Q: What does DD-r²SCANH give for a neutral Te vacancy in Lu2Te3 in R-3 (30-atom cell)?
A: The theoretical largest energy gap near the Fermi level is 0.870 eV and the theoretical energy gap between occupied and unoccupied states is 0.862 eV.

Q: What does DFT-PBEsol give for a Si-for-Al substitution (site 2 of 2) in ordered Ga₀.₇₅Al₀.₂₅As in #160 (1 in 6) (remark: doubtful: it relaxed to a cell whose proportions differ from the given one's by over 8%)?
A: The theoretical largest energy gap near the Fermi level is 0.448 eV and the theoretical energy gap between occupied and unoccupied states is 0.000 eV.
Experiment gives Ga0.75Al0.25As (alloy, F-43m) a band gap of 1.81 eV (film, 300 K, direct, reflectivity).

Task: estimate the DD-PBE0 result for a neutral missing P atom in α-SrGeP₂O₈ (48-atom cell) (remark: doubtful).
Answer: theoretical largest energy gap near the Fermi level 4.701 eV

Q: What does hybrid DFT (HSE06) give for a Se-for-Si substitution in In₂Si₂O₇ (indium disilicate) in #12 (1 in 6)?
A: The theoretical largest energy gap near the Fermi level is 3.774 eV and the theoretical energy gap between occupied and unoccupied states is 3.774 eV.

Task: estimate the HSE06+D3(BJ) result for ordered HfS₀.₂₅Se₀.₂₅Te₁.₅ in #6.
Answer: theoretical largest energy gap near the Fermi level 0.373 eV and theoretical energy gap between occupied and unoccupied states 0.373 eV

Task: estimate the hybrid DFT (HSE06) result for a H-for-F substitution in ordered Ba₀.₅Sr₀.₅AgTeF in #99 (1 in 8).
Answer: theoretical largest energy gap near the Fermi level 2.414 eV and theoretical energy gap between occupied and unoccupied states 2.414 eV

Q: What does SOGGA11-X give for a neutral missing O atom (next to 2 Ga and 1 W) in WMnGa₂O₈ in #65 (24-atom cell) (remark: doubtful: the run may have ended in a false, metastable or unconverged electronic or spin state)?
A: The theoretical largest energy gap near the Fermi level is 4.917 eV, the theoretical energy gap between occupied and unoccupied states is 4.917 eV, the net μ_spin per cell is 4 μB and the max. atomic spin moment ms is 1.935 μB.

Task: estimate the HLE16 result for a neutral missing Ge atom (site 1 of 7) in ordered Sn₀.₁₂₅Ge₀.₈₇₅Se₀.₃₇₅Te₀.₆₂₅ in #6 (32-atom cell).
Answer: theoretical largest energy gap near the Fermi level 0.833 eV and theoretical energy gap between occupied and unoccupied states 0.000 eV

Q: What does hybrid DFT (HSE06) give for a P-for-Se substitution (next to 4 Zn) in ordered Hg₀.₂₅Zn₀.₇₅S₀.₂₅Se₀.₇₅ in #1 (1 in 12)?
A: The theoretical largest energy gap near the Fermi level is 1.454 eV and the theoretical energy gap between occupied and unoccupied states is 0.000 eV.

Q: What does hybrid DFT (HSE06) give for a Cd-for-Ga substitution (site 2 of 2) in AlGa₂B₂As₅ in #160 (1 in 6)?
A: The theoretical largest energy gap near the Fermi level is 0.511 eV and the theoretical energy gap between occupied and unoccupied states is 0.000 eV.

Task: estimate the DD-r²SCANH result for MgAl₂O₄ (magnesium aluminate) in #141.
Answer: theoretical largest energy gap near the Fermi level 9.134 eV and theoretical energy gap between occupied and unoccupied states 9.134 eV

Q: What does r²SCAN+D3(BJ)-ATM give for AgBaF₅ in #2?
A: The theoretical largest energy gap near the Fermi level is 4.856 eV and the theoretical energy gap between occupied and unoccupied states is 1.610 eV.

Task: estimate the GW (G0W0 from HSE06) result for Zn₆SeTe₅ in #6.
Answer: theoretical largest energy gap near the Fermi level 2.198 eV and theoretical energy gap between occupied and unoccupied states 2.198 eV

Task: estimate the r²SCAN+rVV10 result for a neutral O vacancy (3-fold site) in Sc3AlO6 in C2/m (40-atom cell).
Answer: theoretical largest energy gap near the Fermi level 2.937 eV and theoretical energy gap between occupied and unoccupied states 0.853 eV

Q: What does HSE06+D3(BJ) give for a neutral missing Cl atom in ordered AlTeCl₀.₅Br₀.₅ in #8 (36-atom cell)?
A: The theoretical largest energy gap near the Fermi level is 1.613 eV, the theoretical energy gap between occupied and unoccupied states is 1.613 eV, the net μ_spin per cell is 1 μB and the max. atomic spin moment ms is 0.334 μB.

Task: estimate the hybrid DFT (HSE06) result for ordered In₀.₇₅Ga₀.₂₅As in #38.
Answer: theoretical largest energy gap near the Fermi level 0.485 eV and theoretical energy gap between occupied and unoccupied states 0.485 eV
Measurements on In0.75Ga0.25As (alloy, F-43m) find a band gap of 0.57 eV (13 K, photoluminescence).

Task: estimate the vdW-DF3-opt2 result for a Pt-for-Ti substitution in anatase titanium dioxide in #141 (1 in 10).
Answer: theoretical largest energy gap near the Fermi level 1.685 eV and theoretical energy gap between occupied and unoccupied states 1.685 eV
Experimentally, undoped TiO2 (anatase, I41/amd) has a band gap of 3.2 eV.

Q: What does hybrid DFT (HSE06) give for As substituting for Te in AgInTe2 in I-42d (1 in 16)?
A: The theoretical largest energy gap near the Fermi level is 0.844 eV and the theoretical energy gap between occupied and unoccupied states is 0.000 eV.
In experiments on undoped AgInTe2 (chalcopyrite, I-42d), the band gap is 0.97 eV (300 K).

Q: What does LC-ωPBE give for a neutral missing Si atom (next to 2 Ni, 2 Pt and 6 Ti) in NiPt₂Ti₃Si₃ in #44 (36-atom cell)?
A: The theoretical largest energy gap near the Fermi level is 0.655 eV and the theoretical energy gap between occupied and unoccupied states is 0.000 eV.

Q: What does hybrid DFT (HSE06) give for a Bi-for-Ti substitution in K₂HTiF₇ in #11 (1 in 4)?
A: The theoretical largest energy gap near the Fermi level is 2.980 eV, the theoretical energy gap between occupied and unoccupied states is 1.692 eV, the net μ_spin per cell is 1 μB and the max. atomic spin moment ms is 0.187 μB.

Task: estimate the hybrid DFT (HSE06) result for a Bi-for-Ti substitution in Mg₂TiO₄ (magnesium orthotitanate) in #55 (1 in 4) (remark: doubtful).
Answer: theoretical largest energy gap near the Fermi level 1.803 eV, net μ_spin per cell 0.333 μB and max. atomic spin moment ms 0.072 μB

Task: estimate the r²SCAN0 result for Al₇As₅Sb₂ in #119.
Answer: theoretical largest energy gap near the Fermi level 2.455 eV and theoretical energy gap between occupied and unoccupied states 2.455 eV

Task: estimate the hybrid DFT (HSE06) result for a neutral missing Sc atom in ZrAgScSe₄ in #74 (28-atom cell).
Answer: theoretical largest energy gap near the Fermi level 0.945 eV and theoretical energy gap between occupied and unoccupied states 0.000 eV

Q: What does HISS give for a Se-for-I substitution (4-fold site) in ordered Rb₀.₆Li₀.₄I in #71 (1 in 25)?
A: The theoretical largest energy gap near the Fermi level is 2.649 eV, the theoretical energy gap between occupied and unoccupied states is 2.028 eV, the net μ_spin per cell is 1 μB and the max. atomic spin moment ms is 0.549 μB.